Calculated properties

| formula | space group | system | measured | functional | remark | result |
|---|---|---|---|---|---|---|
| LuZnPO | R-3m | - | - | DFT (r2SCAN) | - | a-axis lattice constant 3.821 angstrom; lattice parameter c 29.86 angstrom; ρ 7.583 g/cm3; mean nearest-neighbour distance 2.269 angstrom; d_min(P–first shell) 2.343 angstrom; longest P–neighbour distance in the first coordination sphere 2.548 angstrom |
| AgBS2 | C2/c | (001) in-plane biaxial strain of -2% | - | HSE06+D3 | - | a-axis lattice constant 7.360 angstrom; lattice constant b 8.931 angstrom; lattice parameter c 5.196 angstrom; ρ 3.938 g/cm3; mean nearest-neighbour distance 2.027 angstrom; d_min(Ag–first shell) 2.397 angstrom |
| Si | Ia-3 | -0.5% biaxial strain in the (111) plane | Si (BC8, Ia-3): a = 6.64 Å (phase formed at high pressure); Si (Si-III (gamma), cubic, Ia-3): density 2.559 g/cm³ (metastable, after pressure release) | DFT (r2SCAN) | - | a-axis lattice constant 6.627 angstrom; ρ 2.564 g/cm3; mean nearest-neighbour distance 2.314 angstrom; d_min(Si–first shell) 2.313 angstrom; longest Si–neighbour distance in the first coordination sphere 2.389 angstrom; (111) out-of-plane strain 0.232 % |
| HfTiS4 | C2/c | - | - | r2SCAN+rVV10 | - | a-axis lattice constant 11.62 angstrom; lattice constant b 7.056 angstrom; lattice parameter c 6.103 angstrom; ρ 4.707 g/cm3; mean nearest-neighbour distance 2.454 angstrom; β angle of the conventional unit cell 90.01 ° |
| SrMg2SbBi | P3m1 | - | - | DFT (r2SCAN) | - | a-axis lattice constant 4.766 angstrom; lattice parameter c 7.930 angstrom; ρ 4.971 g/cm3; mean nearest-neighbour distance 3.003 angstrom |
| InAl2GaAsBi3 | Pm | - | - | DFT (r2SCAN) | - | a-axis lattice constant 7.702 angstrom; lattice constant b 4.430 angstrom; lattice parameter c 7.728 angstrom; ρ 6.278 g/cm3; mean nearest-neighbour distance 2.639 angstrom; β angle of the conventional unit cell 109.4 ° |
| MoPt3 | I4/mmm | - | - | DFT (PBEsol) | - | a-axis lattice constant 3.864 angstrom; lattice parameter c 7.996 angstrom; ρ 18.95 g/cm3; mean nearest-neighbour distance 2.732 angstrom |
| InVO4 | Cmcm | - | a = 5.733, b = 8.501, c = 6.559 Å (powder XRD, on the paper's own axes); InVO4 (phase not stated): density 4.61 g/cm³ (crystalline phase) | hybrid DFT (HSE06) | - | a-axis lattice constant 5.720 angstrom; lattice constant b 8.582 angstrom; lattice parameter c 6.661 angstrom; ρ 4.668 g/cm3; mean nearest-neighbour distance 1.766 angstrom; d_min(O–first shell) 1.643 angstrom |
| MgTe | F-43m | - | a = 6.42 Å (zincblende); MgTe (phase not stated): density 3.86 g/cm³ (hexagonal) | DFT (r2SCAN) | - | a-axis lattice constant 6.465 angstrom; ρ 3.733 g/cm3; mean nearest-neighbour distance 2.800 angstrom; d_min(Te–first shell) 2.800 angstrom; longest Te–neighbour distance in the first coordination sphere 2.800 angstrom |
| Ba3OS2 | P-3m1 | - | - | hybrid DFT (HSE06) | - | a-axis lattice constant 4.300 angstrom; lattice parameter c 10.66 angstrom; ρ 4.789 g/cm3; mean nearest-neighbour distance 3.015 angstrom |
| Pb2SnS3 | P2_1/m | - | - | DFT (PBEsol) | - | a-axis lattice constant 7.171 angstrom; lattice constant b 4.137 angstrom; lattice parameter c 10.12 angstrom; ρ 6.960 g/cm3; mean nearest-neighbour distance 2.899 angstrom; β angle of the conventional unit cell 90.05 ° |
| CdI2-type GeI2 | - | - | a = 4.249 Å (CdI2 type) | r2SCAN+rVV10 | - | a-axis lattice constant 4.224 angstrom; lattice parameter c 6.889 angstrom; ρ 5.092 g/cm3; mean nearest-neighbour distance 3.000 angstrom; average bond length from I to its 3 closest atoms 3.000 angstrom |
| T′-La2CuO4 | I4/mmm | -1% biaxial strain in the (001) plane | unstrained La2CuO4 (Cmce): density 7.03 g/cm³ (single crystal, annealed in N2); unstrained La2CuO4 (tetragonal, I4/mmm): a = 3.81, c = 13.18 Å | DFT (r2SCAN) | - | a-axis lattice constant 3.951 angstrom; lattice parameter c 12.71 angstrom; ρ 6.784 g/cm3; mean nearest-neighbour distance 2.197 angstrom; d_min(Cu–first shell) 1.976 angstrom; longest Cu–neighbour distance in the first coordination sphere 1.976 angstrom |
| Fe5Ni | P4/mmm | +3% uniaxial strain parallel to [001] | - | DFT (r2SCAN) | not the ground state | a-axis lattice constant 2.452 angstrom; lattice parameter c 11.87 angstrom; ρ 7.864 g/cm3; mean nearest-neighbour distance 2.452 angstrom; d_min(Ni–first shell) 2.452 angstrom; longest Ni–neighbour distance in the first coordination sphere 2.528 angstrom |
| Fe6AlGaSi4 | I4/mmm | +3% uniaxial strain parallel to [001] | - | DFT (r2SCAN) | - | a-axis lattice constant 3.866 angstrom; lattice parameter c 17.22 angstrom; ρ 7.019 g/cm3; mean nearest-neighbour distance 2.371 angstrom; d_min(Ga–first shell) 2.496 angstrom; longest Ga–neighbour distance in the first coordination sphere 2.896 angstrom |
| Zn2SnSe4 | I-4 | - | - | DFT (r2SCAN) | - | a-axis lattice constant 5.625 angstrom; lattice parameter c 11.35 angstrom; ρ 5.230 g/cm3; mean nearest-neighbour distance 2.478 angstrom; d_min(Sn–first shell) 2.554 angstrom; longest Sn–neighbour distance in the first coordination sphere 2.554 angstrom |
| TaSe2 | R-3m | - | a = 3.428, c = 19.1 Å (3R, phase reported at Ta excess x 0.03-0.25), density 8.593 g/cm³ (CdCl2 type, powder, X-ray density) | r2SCAN+D3(BJ) | - | a-axis lattice constant 3.479 angstrom; lattice parameter c 19.22 angstrom; ρ 8.377 g/cm3; mean nearest-neighbour distance 2.590 angstrom; d_min(Ta–first shell) 2.590 angstrom; longest Ta–neighbour distance in the first coordination sphere 2.590 angstrom |
| Hf2Pt2Se7Te | P3m1 | - | - | r2SCAN+rVV10 | - | a-axis lattice constant 3.770 angstrom; lattice parameter c 23.57 angstrom; ρ 8.169 g/cm3; mean nearest-neighbour distance 2.611 angstrom; d_min(Se–first shell) 2.522 angstrom; longest Se–neighbour distance in the first coordination sphere 2.675 angstrom |
| F | P6_3/m | at 2 GPa | F2 (solid) at ambient pressure: density 1.9 g/cm³ | HSE06+D3 | doubtful: the pseudopotential, basis or grid may have caused an error | a-axis lattice constant 8.209 angstrom; lattice parameter c 2.917 angstrom; ρ 2.224 g/cm3; ΔV/V0 -19.15 % |
| AsSeCl | P3m1 | at 4 GPa | - | HSE06+D3 | - | a-axis lattice constant 3.620 angstrom; lattice parameter c 5.710 angstrom; ρ 4.852 g/cm3; mean nearest-neighbour distance 2.582 angstrom; d_min(Se–first shell) 2.537 angstrom; longest Se–neighbour distance in the first coordination sphere 2.537 angstrom |
| Zr4CN | Cmmm | +1% biaxial strain in the (010) plane | - | DFT (r2SCAN) | - | a-axis lattice constant 7.778 angstrom; lattice constant b 7.679 angstrom; lattice parameter c 3.390 angstrom; ρ 6.412 g/cm3; mean nearest-neighbour distance 2.292 angstrom; d_min(Zr–first shell) 2.272 angstrom |
| TiWSTe3 | Cm | - | - | r2SCAN+rVV10 | - | a-axis lattice constant 6.129 angstrom; lattice constant b 3.540 angstrom; lattice parameter c 13.64 angstrom; ρ 7.254 g/cm3; mean nearest-neighbour distance 2.636 angstrom; average bond length from W to its 6 closest atoms 2.723 angstrom |
| Ba3SSe2 | Immm | - | - | DFT (r2SCAN) | - | a-axis lattice constant 4.644 angstrom; lattice constant b 6.579 angstrom; lattice parameter c 13.95 angstrom; ρ 4.692 g/cm3; mean nearest-neighbour distance 3.262 angstrom; average bond length from Ba to its 6 closest atoms 3.287 angstrom |
| CaZrTi2O7 | C2 | - | - | DFT (r2SCAN) | - | a-axis lattice constant 6.693 angstrom; lattice constant b 9.113 angstrom; lattice parameter c 5.162 angstrom; ρ 3.640 g/cm3; mean nearest-neighbour distance 1.886 angstrom; β angle of the conventional unit cell 100.7 ° |
| Sc2HfO | Cmmm | - | - | DFT (r2SCAN) | doubtful: two programs disagree under PBEsol | a-axis lattice constant 4.771 angstrom; lattice constant b 9.068 angstrom; average distance from the Hf site to its 2 nearest neighbors 2.385 angstrom |
| SiP | C2/m | - | SiP (Cmc21): density 2.4 g/cm³ (powder) | r2SCAN+D3(BJ) | - | a-axis lattice constant 15.71 angstrom; lattice constant b 3.518 angstrom; lattice parameter c 9.290 angstrom; ρ 2.400 g/cm3; mean nearest-neighbour distance 2.261 angstrom; β angle of the conventional unit cell 107.3 ° |
| NiSnSb | R-3m | - | - | DFT (r2SCAN) | - | a-axis lattice constant 4.524 angstrom; lattice parameter c 21.14 angstrom; ρ 7.955 g/cm3; mean nearest-neighbour distance 2.670 angstrom |
| Ca2SeF2 | P-3m1 | - | - | DFT (r2SCAN) | - | a-axis lattice constant 4.000 angstrom; lattice parameter c 6.650 angstrom; ρ 3.553 g/cm3; mean nearest-neighbour distance 2.433 angstrom; average bond length from Se to its 6 closest atoms 2.913 angstrom |
| inverse perovskite Sc3InC | - | - | a = 4.54 Å (powder) | DFT (PBEsol) | - | a-axis lattice constant 4.501 angstrom; ρ 4.766 g/cm3; mean nearest-neighbour distance 2.437 angstrom; average bond length from C to its 6 closest atoms 2.251 angstrom |
| C2ClNO | P-1 | - | - | r2SCAN+D3(BJ) | doubtful | a-axis lattice constant 3.968 angstrom; lattice parameter c 6.822 angstrom |
| Cu2VS4 | P-42m | (001) in-plane biaxial strain of +2.4% | - | r2SCAN+D3(BJ) | - | a-axis lattice constant 5.486 angstrom; lattice parameter c 4.819 angstrom; ρ 3.507 g/cm3; mean nearest-neighbour distance 2.203 angstrom; d_min(V–first shell) 2.175 angstrom; longest V–neighbour distance in the first coordination sphere 2.175 angstrom |
| Mg2Sc2Pt3 | R-3m | - | - | DFT (r2SCAN) | - | a-axis lattice constant 4.573 angstrom; lattice parameter c 21.48 angstrom; ρ 9.269 g/cm3; mean nearest-neighbour distance 2.704 angstrom |